Task: estimate the MACE-MPA-0 (machine-learned potential) result for Ag1 Au1 (P2_1/m).
Answer: V/N 18 A^3/atom

Q: What does optPBE-vdW give for B1 Rh2 (Pnnm) (at 4 GPa)?
A: The V/N is 12 A^3/atom.

Experiment gives CF4 (C2/c) at ambient pressure a volume of 13.32 Å³/atom (diffraction).
Q: What does HSE06+D3 give for α-tetrafluoromethane (C2/c) (at 2 GPa)?
A: The V/N is 11 A^3/atom.

Task: estimate the PBEsol result for Ga1 O8 P2 Sr1 (C2/m).
Answer: V/N 13 A^3/atom

Q: What does PBEsol give for Ca2 Ga2 O5 (Ima2) (+2% biaxial strain in the (001) plane)?
A: The V/N is 12 A^3/atom.

Q: What does PBEsol give for TaMo3Rh2Co2 (Fmm2)?
A: The V/N is 14 A^3/atom.

Task: estimate the GFN1-xTB (tight binding) result for Al2 Ga4 In1 P7 (R3m).
Answer: V/N 23 A^3/atom

Experiment gives B4 Nb3 (Immm) a volume of 10.97 Å³/atom (diffraction).
Q: What does PET-OMat-S (machine-learned potential) give for B4 Nb3 (Immm)?
A: The V/N is 11 A^3/atom.

Task: estimate the PET-MAD-S 1.6 (machine-learned potential) result for Al1 Ga1 In5 N7 (R3m) (-1.5% uniaxial strain along [0001]).
Answer: V/N 11 A^3/atom

Task: estimate the r2SCAN+D3(BJ) result for Al1 Bi1 Ga1 N1 (Pmn2_1) (+1.2% biaxial strain in the (010) plane).
Answer: V/N 20 A^3/atom

When KTaO3 (Pm-3m) is measured, the volume is 12.69 Å³/atom (298 K, diffraction).
Q: What does MACE-MPA-0 (machine-learned potential) give for defect pyrochlore potassium tantalum oxide?
A: The V/N is 15 A^3/atom.

In the lab, unstrained Te4 Ti5 (I4/m) shows a volume of 21.65 Å³/atom (diffraction).
Task: estimate the PBEsol result for Te4 Ti5 (I4/m) (-3% uniaxial strain along [110]).
Answer: V/N 20 A^3/atom